DFT results

r2SCAN predicts that Re2Al2GeSi (P4mm) has a calculated min. direct gap of 1.07 eV.
HSE06 predicts that CdHg2S3SeZn (Cm) has a calculated min. direct gap of 1.17 eV.
HSE06 gives B12MgSi2 (Imma) a calculated min. direct gap of 1.47 eV.
HSE06 gives GaS3Sc (Pnma) a calculated min. direct gap of 3.09 eV.
HSE06+D3 predicts that Al2As2CsGaTe2 (I-4m2) has a calculated min. direct gap of 1.91 eV, a calculated band gap with SOC of 1.72 eV, a calculated density of 4.91 g/cc and a decomposition energy (negative if stable) of 36 meV atom⁻¹.
HSE06+D3 predicts that AlIS (Pca21) has a calculated min. direct gap of 4.19 eV, a calculated band gap with SOC of 3.65 eV, a calculated density of 3.52 g/cc and a decomposition energy (negative if stable) of 15 meV atom⁻¹.
HSE06 predicts that InGeI3 (Pnma) has a calculated min. direct gap of 2.57 eV and a calculated band gap with SOC of 2.21 eV.
HSE06 predicts that Cu2ScTe4Y (P3m1) has a calculated min. direct gap of 1.60 eV, a calculated band gap with SOC of 0.84 eV, a calculated density of 5.85 g/cc and a decomposition energy (negative if stable) of 31 meV atom⁻¹.
HSE06 predicts that SrSnS2 (R-3m) has a calculated min. direct gap of 1.88 eV and a calculated band gap with SOC of 1.84 eV.
HSE06 predicts that O2SSeZr2 (P4mm) has a calculated min. direct gap of 1.46 eV.
HSE06 predicts that CaAlSnN3 (R3m) has a calculated min. direct gap of 3.62 eV, a calculated band gap with SOC of 3.45 eV, a calculated density of 5.16 g/cc and a decomposition energy (negative if stable) of 92 meV atom⁻¹.
HSE06 predicts that Li12Mo6O23Se (P1) has a calculated min. direct gap of 4.10 eV, a calculated band gap with SOC of 4.01 eV, a calculated density of 3.11 g/cc and a decomposition energy (negative if stable) of 27 meV atom⁻¹.
HSE06 gives Cs2Sb2TeS3 (P-1) a calculated min. direct gap of 1.82 eV and a calculated band gap with SOC of 1.72 eV.
HSE06 gives GaS (C2/m) a calculated min. direct gap of 2.62 eV. Experiment gives GaS (phase not stated) a smallest direct gap of 3.05 eV (single crystal, 77 K).
HSE06 gives AsLiSr (P63/mmc) a calculated min. direct gap of 1.95 eV and a calculated band gap with SOC of 1.77 eV.
HSE06 predicts that θ-Al2O3 (C2/m) has a calculated min. direct gap of 6.91 eV, a calculated density of 3.62 g/cc and a decomposition energy (negative if stable) of 21 meV atom⁻¹. In experiments on it, the density is 3.56 g/cm³ (θ, monoclinic). In experiments on Al2O3 (corundum (alpha), R-3c), the optical gap is 8.8 eV (300 K, optical spectroscopy).
HSE06 gives Ge2Mg3Se2 (R-3m) a calculated min. direct gap of 0.16 eV.
HSE06 gives scheelite O4SrW (I41/a) a calculated min. direct gap of 6.06 eV.
HSE06 gives GdBO3 (Pnma) a calculated min. direct gap of 6.51 eV.
HSE06 gives Cr2Ge3MoO18Sr6 (P-3m1) a calculated min. direct gap of 2.37 eV.
r2SCAN gives KO3Os (Cmmm) a calculated min. direct gap of 0.59 eV.
r2SCAN gives InS2Y (R-3m) a calculated min. direct gap of 2.28 eV.
HSE06 gives Li2CaGd4Mg4Si4O16F8 (I4122) a calculated min. direct gap of 5.92 eV, a calculated density of 4.72 g/cc and a decomposition energy (negative if stable) of 26 meV atom⁻¹.
HSE06 gives I2NiSe6 (P-1) a calculated min. direct gap of 1.56 eV and a calculated band gap with SOC of 1.54 eV.
HSE06 predicts that AgZn4S4Cl (P213) has a calculated min. direct gap of 2.92 eV.
HSE06 predicts that O7Pb2Ta2 (Ima2) has a calculated min. direct gap of 3.63 eV.
r²SCANh predicts that BeO4Rh2 (Pnma) has a calculated min. direct gap of 2.42 eV, a calculated density of 6.91 g/cc and a decomposition energy (negative if stable) of -33 meV atom⁻¹.
HSE06 predicts that Hf3Ni3Sb4 (I-43d) has a calculated min. direct gap of 0.98 eV.
r2SCAN gives Mo2O4Zn (F-43m) (no spin) a calculated min. direct gap of 1.77 eV.
HSE06 predicts that BaYSnP3 (Cmcm) has a calculated min. direct gap of 0.85 eV and a calculated band gap with SOC of 0.65 eV.
HSE06 gives Cs2InBr5 (Pnma) a calculated min. direct gap of 3.08 eV and a calculated band gap with SOC of 3.00 eV.
HSE06 gives O6Si2Ti (C2) a calculated min. direct gap of 6.19 eV, a calculated density of 2.48 g/cc and a decomposition energy (negative if stable) of 36 meV atom⁻¹.